Simulation summary

crystal, symmetry, case, measured, functional, remark, result
tetragonal Ca2AgGa, No. 123, -, -, r²SCAN, -, mean atomic volume 25 Å³/atom
orthorhombic AlCoMoNi, No. 47, -, -, SevenNet-0 (machine-learned potential), -, mean atomic volume 13 Å³/atom
monoclinic BaSr2Pb3Se6, No. 12, -, -, PBEsol, -, ΔEf -1.3 eV/atom
SrLaYF8, C2, -, -, HSE06, -, calculated E_gap 9.1 eV
trigonal ordered Sn0.25Ge0.75C2, No. 156, -, -, PBEsol, -, mean atomic volume 11 Å³/atom
CaRhNiSi2, I-4m2, +1.2% uniaxial strain along [110], -, HSE06, -, calculated E_gap 0.0 eV
rhombohedral BaCuGe2, No. 166, -, -, AM05, -, mean atomic volume 22 Å³/atom
Cs3Nb2BiO9, P-3m1, -, -, PBEsol, -, modulus of rigidity (Hill average) 100.2 GPa; Hill-averaged Young's modulus 244.1 GPa; elastic stiffness coefficient c11 276.4 GPa; elastic stiffness coefficient c12 77.08 GPa; elastic stiffness coefficient c13 78.50 GPa
CdZnSeTe, I212121, at 6 GPa, -, r²SCAN, without LO-TO splitting, highest optical phonon frequency at Γ 237 cm^-1
orthorhombic ordered In0.75Ga0.25As0.5P0.5, No. 25, -, -, r²SCAN, without LO-TO splitting, highest optical phonon frequency at Γ 334 cm^-1
Pd2AgZn, Fm-3m, -, -, HISS, -, calculated E_gap 0.0 eV
tetragonal cadmium tin arsenide (CdSnAs2), No. 115, -, -, PET-OMAD-S (machine-learned potential), -, compression modulus 53 GPa
tetragonal AuAlSe2, No. 122, keeping the AgAlSe2 lattice, -, r²SCAN, -, mean nearest-neighbour (NN) spacing 2.472 Å; mean distance d_avg of the 4 nearest atoms from the Au site 2.642 Å
ilmenite-type magnesium metagermanate, -, -1.5% isotropic strain within the (10-10) plane, "unstrained MgGeO3 (Pbca): optical gap = 5.68 eV (polycrystal, 295 K, diffuse reflectance)", OFR2, -, calculated minimum direct band gap 4.260 eV
monoclinic BiIn2SbTe6, No. 6, -3% isotropic strain within the (001) plane, -, TM, -, DOS within ~0.2 eV of EF 0.080 states/eV per atom
L12 FePd3, Pm-3m, -, saturation moment per atom = 1.1 μB (magnetic induction), r²SCAN, -, magnetization M 1.1 μB per atom